First-principles data

- Hf4Te3Se5 (Pm): r2SCAN E_form -1.27 eV atom⁻¹
- Co-Pt-Pd-Ni compound Co2Pt2PdNi (P4mm): AM05 (remark: doubtful: it includes the strain energy of another functional's geometry) E_form -0.04 eV atom⁻¹
- Mg-Rh-Ga compound Mg3Rh4Ga (P4/mmm): PBEsol E_form -0.52 eV atom⁻¹
- Pb2Zn3S2Se3 (Imm2): r2SCAN E_form -0.66 eV atom⁻¹
- europium nickel tin germanide (EuNiSnGe2) (I4mm): r2SCAN (remark: doubtful: it includes the strain energy of another functional's geometry) E_form -0.47 eV atom⁻¹
- C4N5S3 (P-1): r2SCAN (remark: doubtful: it includes the strain energy of another functional's geometry) E_form 0.33 eV atom⁻¹
- La-Cu-Al compound LaCu3Al2 (P6/mmm): MS-PBEl E_form -0.34 eV atom⁻¹
- W-Co compound WCo5 (Cmmm): r2SCAN (remark: doubtful: it includes the strain energy of another functional's geometry) E_form 0.15 eV atom⁻¹
- SnSTe (Cm): r2SCAN (remark: doubtful: it includes the strain energy of another functional's geometry) E_form -0.15 eV atom⁻¹
- ε-Ti2N (P42/mnm): PBEsol E_form -1.47 eV atom⁻¹ [experimental value: formation enthalpy = -397.4 kJ/mol (handbook value quoted as experimental)]
- Sb4Al3P6As (R3m): PBEsol E_form -0.02 eV atom⁻¹
- Ba2GaO3Br (P4/nmm): PBEsol E_form -2.45 eV atom⁻¹
- Ti10Si6C (P-31m): r2SCAN E_form -0.88 eV atom⁻¹
- Tl2GeTe (I-42d): PBEsol E_form 0.11 eV atom⁻¹
- titanium iron tin oxide (Ti5FeSn2O) (Cm): SOGGA (remark: doubtful: it includes the strain energy of another functional's geometry) E_form -0.84 eV atom⁻¹
- Rb2Sc2P2S (I4/mmm): WC (remark: doubtful: it includes the strain energy of another functional's geometry) E_form -1.11 eV atom⁻¹